Q: What does LAK give for SnPb₅C₄Ge₂ in P3m1?
A: The calculated band gap is 0.00 eV.

Q: What does HSE03 give for In₂TeSe in R3m?
A: The calculated band gap is 0.48 eV.

Q: What does LDA give for ZrTiNbN₃ (zirconium titanium niobium nitride) in Imm2 (-2.25% uniaxial strain along [100], other dimensions held)?
A: The calculated band gap is 0.00 eV.

Task: estimate the r2SCAN+rVV10 result for SrAl₂ZrO₆ (strontium aluminum zirconium oxide) in P4/mmm.
Answer: calculated band gap 2.13 eV

Task: estimate the r2SCAN+D3(BJ)-ATM result for ScIn2AlN4 in C2.
Answer: calculated band gap 2.22 eV

Q: What does GW (G0W0@PBE) give for 2H-WSe2 in P63/mmc (+1.5% biaxial strain in the (0001) plane)?
A: The calculated band gap is 1.31 eV.
Measurements on unstrained WSe2 (P63/mmc) find a band gap of 1.25 eV (an indirect gap, at an unstated temperature).

Task: estimate the HSE06@PBE result for Li₂TeO₃ in C2/c (-1.2% biaxial strain in the (001) plane).
Answer: calculated band gap 4.59 eV

Task: estimate the B3PW91 result for cubic BaCl2 in Fm-3m (+0.5% uniaxial strain along [001]).
Answer: calculated band gap 7.28 eV

Task: estimate the LAK result for Cs₂VPbI₆ (cesium vanadium lead iodide) in Fm-3m.
Answer: calculated band gap 1.82 eV

Q: What does HSE06 give for MnPSe₃ in R-3 (at 8 GPa)?
A: The calculated band gap is 1.42 eV.
Measurements on MnPSe3 (R-3) at ambient pressure find an optical gap of 2.27 eV (at an unstated temperature, by optical absorption).

Task: estimate the HSE06@PBE result for a 2D sheet of GeSe.
Answer: calculated band gap 1.26 eV

Q: What does GLLB-SC give for SrPbZr₂O₆ (strontium lead zirconium oxide) in I-42m?
A: The calculated band gap is 5.84 eV.

Task: estimate the r2SCAN+rVV10 result for Pb₂ZrTiO₆ (lead zirconium titanium oxide) in Pmm2 (+1.2% biaxial strain in the (010) plane).
Answer: calculated band gap 2.77 eV

Q: What does HSE06@PBE give for ice VIII (H₂O) in I4₁/amd (-0.5% biaxial strain in the (001) plane)?
A: The calculated band gap is 7.31 eV.
Experimentally, unstrained H2O (ice, P63/mmc) has an optical gap of 7.4 eV (ultraviolet absorption edge).

Q: What does r²SCAN give for Chevrel-phase BaMo₆S₈ (-1.5% biaxial strain in the (0001) plane, other dimensions held)?
A: The calculated band gap is 0.00 eV.

Q: What does r²SCAN give for RbO (rubidium oxide) in Fm-3m?
A: The calculated band gap is 0.00 eV.